CaMnO8P2Sr (space group P-1, triclinic) by r2SCAN+U => shear modulus G 36.9 GPa, modulus of elasticity 95.9 GPa, Poisson's coefficient ν 0.30, mass per unit volume 3.69 g cm⁻³, incompressibility K 77.4 GPa, A^U 0.38
Ga2HfN2V3 (space group P3m1, trigonal) by r²SCAN => shear modulus G 107 GPa, modulus of elasticity 262 GPa, Poisson's coefficient ν 0.22, mass per unit volume 8.18 g cm⁻³, incompressibility K 157 GPa, A^U 0.23
CCsN6O2 (space group P21/c, monoclinic) by r²SCAN => shear modulus G 4.4 GPa, modulus of elasticity 11.9 GPa, Poisson's coefficient ν 0.35, mass per unit volume 2.75 g cm⁻³, incompressibility K 12.2 GPa, A^U 4.3
CaMg2MnS4 (space group I4/mmm) by r²SCAN => shear modulus G 48.5 GPa, modulus of elasticity 120 GPa, Poisson's coefficient ν 0.23, mass per unit volume 2.97 g cm⁻³, incompressibility K 74.1 GPa, A^U 0.03
B4Co2V (space group Immm, orthorhombic) by r²SCAN => shear modulus G 212 GPa, modulus of elasticity 519 GPa, Poisson's coefficient ν 0.22, mass per unit volume 6.55 g cm⁻³, incompressibility K 309 GPa, A^U 0.07
monoclinic MoO6Y2 by r²SCAN => shear modulus G 57.2 GPa, modulus of elasticity 149 GPa, Poisson's coefficient ν 0.30, mass per unit volume 5.35 g cm⁻³, incompressibility K 124 GPa, A^U 0.49
Ga2RhRu (space group Fm-3m, cubic) by r²SCAN => shear modulus G 107 GPa, modulus of elasticity 277 GPa, Poisson's coefficient ν 0.29, mass per unit volume 10.6 g cm⁻³, incompressibility K 222 GPa, A^U 0.00
Ca2Ge3Pd4Sn (space group P-4m2, tetragonal) by r²SCAN => shear modulus G 28.2 GPa, modulus of elasticity 77.0 GPa, Poisson's coefficient ν 0.37, mass per unit volume 7.15 g cm⁻³, incompressibility K 94.8 GPa, A^U 0.35
Tm4Ni2InGe4 (space group C2/m) by r²SCAN => shear modulus G 63.8 GPa, modulus of elasticity 158 GPa, Poisson's coefficient ν 0.24, mass per unit volume 9.54 g cm⁻³, incompressibility K 101 GPa, A^U 0.22
Sc2Nb3Ge4 (space group Pnma) by r²SCAN => shear modulus G 89.8 GPa, modulus of elasticity 223 GPa, Poisson's coefficient ν 0.24, mass per unit volume 6.90 g cm⁻³, incompressibility K 145 GPa, A^U 0.07
La2PdZn3 (space group Pmm2, orthorhombic) by r²SCAN => shear modulus G 17.3 GPa, modulus of elasticity 47.6 GPa, Poisson's coefficient ν 0.38, mass per unit volume 7.07 g cm⁻³, incompressibility K 60.7 GPa, A^U 0.44
Ba2PPt6Sn (space group C2/m, monoclinic) by r²SCAN => shear modulus G 32.0 GPa, modulus of elasticity 87.4 GPa, Poisson's coefficient ν 0.37, mass per unit volume 11.9 g cm⁻³, incompressibility K 108 GPa, A^U 1.3
Ca4Al2Si2O11 (space group C2) by r²SCAN => shear modulus G 88.8 GPa, modulus of elasticity 223 GPa, Poisson's coefficient ν 0.26, mass per unit volume 3.62 g cm⁻³, incompressibility K 153 GPa, A^U 0.56
CaPdSi (space group Imm2, orthorhombic) by r²SCAN => shear modulus G 42.2 GPa, modulus of elasticity 110 GPa, Poisson's coefficient ν 0.30, mass per unit volume 5.09 g cm⁻³, incompressibility K 90.0 GPa, A^U 0.22
PdRu3Ti8 (space group P4/mmm, tetragonal) by r²SCAN => shear modulus G 82.8 GPa, modulus of elasticity 213 GPa, Poisson's coefficient ν 0.29, mass per unit volume 7.15 g cm⁻³, incompressibility K 168 GPa, A^U 0.14
Ni3RuY4 (space group P4/mmm, tetragonal) by r²SCAN => shear modulus G 43.7 GPa, modulus of elasticity 114 GPa, Poisson's coefficient ν 0.30, mass per unit volume 6.83 g cm⁻³, incompressibility K 95.5 GPa, A^U 0.28
Bi4InTe7 (space group P-3m1, trigonal) by r2SCAN+rVV10 => shear modulus G 16.1 GPa, modulus of elasticity 41.4 GPa, Poisson's coefficient ν 0.28, mass per unit volume 7.50 g cm⁻³, incompressibility K 30.2 GPa, A^U 1.6
BaF6Nb (space group P-1, triclinic) by r²SCAN => shear modulus G 22.5 GPa, modulus of elasticity 57.1 GPa, Poisson's coefficient ν 0.27, mass per unit volume 4.86 g cm⁻³, incompressibility K 40.8 GPa, A^U 1.2
Ba2O6TeZn (space group Fm-3m, cubic) by r²SCAN => shear modulus G 60.0 GPa, modulus of elasticity 156 GPa, Poisson's coefficient ν 0.30, mass per unit volume 6.92 g cm⁻³, incompressibility K 133 GPa, A^U 1.7; vs experiment: Ba2O6TeZn (12-layer polytype, R-3m): bulk modulus = 108 GPa (powder, synchrotron X-ray diffraction in a diamond anvil cell with neon)
C18H12CrF6 (space group P-1, triclinic) by r2SCAN+rVV10 => shear modulus G 5.8 GPa, modulus of elasticity 15.1 GPa, Poisson's coefficient ν 0.30, mass per unit volume 1.83 g cm⁻³, incompressibility K 12.3 GPa, A^U 5.1
Mg3O6Ru (space group R-3, rhombohedral) by r²SCAN => shear modulus G 62.5 GPa, modulus of elasticity 164 GPa, Poisson's coefficient ν 0.31, mass per unit volume 4.20 g cm⁻³, incompressibility K 142 GPa, A^U 0.62
BiCaGaIn (space group Pmmm, orthorhombic) by r2SCAN+rVV10 => shear modulus G 17.5 GPa, modulus of elasticity 46.4 GPa, Poisson's coefficient ν 0.32, mass per unit volume 7.02 g cm⁻³, incompressibility K 43.2 GPa, A^U 0.14
As4Ba4Ge (space group P-43n, cubic) by r2SCAN+rVV10 => shear modulus G 22.1 GPa, modulus of elasticity 56.1 GPa, Poisson's coefficient ν 0.27, mass per unit volume 5.09 g cm⁻³, incompressibility K 41.0 GPa, A^U 0.49; vs experiment: density = 5.04 g/cm³ (single crystal, measured density)
Cr2FeMnN (space group P4/mmm, tetragonal) by r²SCAN => shear modulus G 108 GPa, modulus of elasticity 257 GPa, Poisson's coefficient ν 0.19, mass per unit volume 6.56 g cm⁻³, incompressibility K 138 GPa, A^U 0.12
FeSn2 (space group Fddd, orthorhombic) by r²SCAN => shear modulus G 36.8 GPa, modulus of elasticity 95.4 GPa, Poisson's coefficient ν 0.29, mass per unit volume 8.25 g cm⁻³, incompressibility K 76.9 GPa, A^U 0.23
NaNdO8S2 (space group P-1, triclinic) by r²SCAN => shear modulus G 31.3 GPa, modulus of elasticity 81.1 GPa, Poisson's coefficient ν 0.29, mass per unit volume 3.89 g cm⁻³, incompressibility K 62.9 GPa, A^U 1.4; vs experiment: density = 3.85 g/cm³ (pycnometry)
AuInSb2 (space group P2/m, monoclinic) by r2SCAN+rVV10 => shear modulus G 14.9 GPa, modulus of elasticity 40.3 GPa, Poisson's coefficient ν 0.36, mass per unit volume 8.87 g cm⁻³, incompressibility K 42.0 GPa, A^U 10
Ir3PtRh12 (space group P4/mmm, tetragonal) by r²SCAN => shear modulus G 170 GPa, modulus of elasticity 429 GPa, Poisson's coefficient ν 0.26, mass per unit volume 15 g cm⁻³, incompressibility K 300 GPa, A^U 0.23
TaNiPt (space group Ama2) by r²SCAN => shear modulus G 80.7 GPa, modulus of elasticity 219 GPa, Poisson's coefficient ν 0.35, mass per unit volume 16.5 g cm⁻³, incompressibility K 249 GPa, A^U 1.5
Ag5Pt7 (space group Pmm2, orthorhombic) by r²SCAN => shear modulus G 57.1 GPa, modulus of elasticity 155 GPa, Poisson's coefficient ν 0.36, mass per unit volume 16.5 g cm⁻³, incompressibility K 185 GPa, A^U 0.72
La6SiAs2Se3 (space group C2/m) by r2SCAN+rVV10 => shear modulus G 40.9 GPa, modulus of elasticity 103 GPa, Poisson's coefficient ν 0.26, mass per unit volume 5.95 g cm⁻³, incompressibility K 70.7 GPa, A^U 1.3
PtS4Sn (space group C2/m, monoclinic) by r2SCAN+rVV10 => shear modulus G 29.4 GPa, modulus of elasticity 72.5 GPa, Poisson's coefficient ν 0.23, mass per unit volume 5.84 g cm⁻³, incompressibility K 32.9 GPa, A^U 4.5